Computed values

1. rhombohedral RuNi (10-10) surface (R-3m), 3.8 Å slab: PW91 work function 4.50 eV
2. trigonal SnGe2Se2Te (P3m1): PET-OMAD-S (machine-learned potential) (remark: without LO-TO splitting) top optical phonon 171 cm⁻¹
3. monoclinic YTaO4 (yttrium tantalate) (P21): MACE-MPA-0 (machine-learned potential) bulk modulus 157 GPa
4. L10 NiPd (P4/mmm): DFT (PBEsol) (remark: doubtful: the cell and its end members may not have kept one structure) energy of mixing from Ni and Pd in the Fm-3m structure 34.73 meV/atom
5. Mg2ZnO3 (I4/mmm), (001) surface, 12.7 Å film: r2SCAN meta-GGA (remark: doubtful: it includes the strain energy of another functional's geometry) surface energy 1.07 J/m²
6. monoclinic InBiSb2Se2Te4 (Pm): PBEsol+D3 (remark: doubtful: it includes the strain energy of another functional's geometry) energy of mixing from BiSbSeTe2 and InSbSeTe2 in the Pm structure 8.281 meV/atom
7. orthorhombic Ag2S (silver sulphide) (Cmcm): DFT (PBE) energy of formation -0.07 eV per atom [experiment: Ag2S (P21/c): formation enthalpy = -33 kJ/mol, or -0.114 eV/atom (298 K)]
8. CGe2Si5 (R3m), As substituting for Ge (site 2 of 2), 1 in 8: DFT (PBEsol) density of states within about 0.4 eV of the Fermi level 0.123 states/eV per atom
9. monoclinic PtPdAu2 (P2/m): DFT (PBE) lattice constant a 4.957 Å, lattice constant b 2.866 Å, lattice constant c 4.962 Å
10. hexagonal Na6SbBi (11-20) surface (P-6m2), 5.4 Å slab: DFT (PBEsol) electron affinity 2.55 eV
11. zinc-blende CdSe (F-43m): DFT (PBE) mean electron mass 0.05 electron masses [experiment: CdSe (F-43m): electron mass = 0.119 m_e (film, doped, 10.5 nm, 4.2 K, cyclotron resonance)]
12. rutile titanium dioxide (P42/mnm), neutral Ti vacancy, oxygen-rich, 24 atoms/cell: MACE-MPA-0+D3(BJ) (machine-learned potential) defect formation energy 5.25 eV
13. Hf2Pd, (100)-oriented film, thickness ~8 Å, Ag replacing the outermost Pd atoms: DFT (PBE) density of states within about 0.2 eV of the Fermi level 0.980 states/eV per atom
14. K2NiF4-type Sr2MnO4 (001) surface, 18.8 Å slab: AM05 (remark: not the ground state; doubtful) density of states within about 0.2 eV of the Fermi level 0.148 states/eV per atom, spin polarisation near the Fermi level 99.37 %
15. Sn2PbSi2Ge5 (C2): DFT (PBEsol) energy of formation 0.10 eV per atom
16. monoclinic Na3LiAl4O8 (C2), neutral Al vacancy (site 1 of 3), 32-atom host supercell: r2SCAN meta-GGA net spin moment of the cell 3 μB, largest spin moment on one atom 0.608 μB
17. Hf5Al2C3 (R-3m): DFT (PBE) lattice constant a 3.283 Å, lattice constant c 51.12 Å
18. In2Al3AsSb4 (R3m), (11-20) surface, 4.4 Å film: PBE+D3(BJ) electron affinity 3.71 eV
19. orthorhombic Mg4ZnO5 (001) surface (Immm), 22.6 Å slab: HSE06@PBE ionization potential 5.98 eV
20. AgGaTe2 (I-42d): DFT (PBEsol) energy of formation -0.23 eV per atom [experiment: formation enthalpy = -140.2 kJ/mol]
21. tetragonal Si2CGe (P-4m2), neutral C vacancy, pure-element reservoirs, 32-atom supercell: DFT (PBEsol) (remark: doubtful) defect formation energy 0.13 eV
22. ScGaAl2N4 (Pmm2): DFT (PBEsol) lattice constant a 4.257 Å, lattice constant b 4.259 Å, lattice constant c 8.313 Å
23. bcc iron, substitutional Ag, 1 of 32 replaced: r2SCAN meta-GGA substitution energy 1.18 eV
24. rock-salt LaS (Fm-3m), (001) surface, 14.5 Å film: PET-OMat-S (machine-learned potential) surface energy 0.52 J/m²